crystal	space group	experiment	functional	remark	result
orthorhombic LaInO3	Pnma	-	hybrid DFT (HSE06)	-	calculated minimum direct band gap 4.31 eV
monoclinic CdCs2Br6	P2/m, monoclinic	-	hybrid DFT (HSE06)	-	calculated minimum direct band gap 2.90 eV
α-tin(II) sulfide	Pnma, orthorhombic	smallest direct gap 1.3 eV (orthorhombic)	hybrid DFT (HSE06)	-	calculated minimum direct band gap 1.48 eV
KBe4P3	P4/mmm	-	hybrid DFT (HSE06)	-	calculated minimum direct band gap 1.65 eV
Ca2HgBr6	C2/m	-	rev-vdW-DF2	-	calculated minimum direct band gap 2.26 eV
orthorhombic aluminum oxide chloride	Pmmn, orthorhombic	-	hybrid DFT (HSE06)	-	calculated minimum direct band gap 7.44 eV
cubic cadmium pyrovanadate	Fd-3m, cubic	-	hybrid DFT (HSE06)	-	calculated minimum direct band gap 2.73 eV
trigonal InGeAsO6	P312, trigonal	-	hybrid DFT (HSE06)	-	calculated minimum direct band gap 4.11 eV
rhombohedral PrKO2	R-3m, rhombohedral	-	hybrid DFT (HSE06)	4f levels left out	calculated minimum direct band gap 5.08 eV
trigonal GaSrSiH	P3m1, trigonal	-	hybrid DFT (HSE06)	-	calculated minimum direct band gap 1.73 eV
monoclinic ScZn2Mg6LiO10	C2/m, monoclinic	-	hybrid DFT (HSE06)	-	calculated minimum direct band gap 5.60 eV
cubic calcium indium oxide	Fd-3m, cubic	CaIn2O4 (orthorhombic, Pnma): band gap 3.88 eV (powder, diffuse reflectance)	hybrid DFT (HSE06)	-	calculated minimum direct band gap 3.56 eV
orthorhombic InCdBr3	Pnma, orthorhombic	-	hybrid DFT (HSE06)	-	calculated minimum direct band gap 3.25 eV; calculated density 4.81 g cm⁻³
Hf3GeO8	I-42m	-	hybrid DFT (HSE06)	-	calculated minimum direct band gap 6.57 eV
tetragonal Zn5Rb2O6	P-4m2, tetragonal	-	r2SCAN+rVV10	-	calculated minimum direct band gap 1.41 eV
tetragonal ordered Cs0.5Rb0.5CoO2	I-4, tetragonal	-	r2SCAN+U	-	calculated minimum direct band gap 1.30 eV
Zr2N2Se	P63/mmc	-	hybrid DFT (HSE06)	-	calculated minimum direct band gap 2.51 eV
InTiSeBr5	Pc	-	hybrid DFT (HSE06)	-	calculated minimum direct band gap 2.31 eV
monoclinic Mo2WO9	P21/m, monoclinic	-	hybrid DFT (HSE06)	-	calculated minimum direct band gap 3.39 eV
ThNBr	P4/nmm	-	HSE06+D3	-	calculated minimum direct band gap 3.65 eV; calculated density 8.95 g cm⁻³; energy relative to the most stable decomposition products -335 meV/atom
2H-aluminium phosphide	-	AlP (F-43m): smallest direct gap 3.6 eV (298 K, at zone centre)	hybrid DFT (HSE06)	-	calculated minimum direct band gap 3.22 eV
Mg4AsCl5	Cmmm	-	hybrid DFT (HSE06)	-	calculated minimum direct band gap 3.39 eV
monoclinic ThIn2Br6	C2/c, monoclinic	-	hybrid DFT (HSE06)	-	calculated minimum direct band gap 3.60 eV
trigonal GaBePTe	P3m1, trigonal	-	hybrid DFT (HSE06)	-	calculated minimum direct band gap 1.90 eV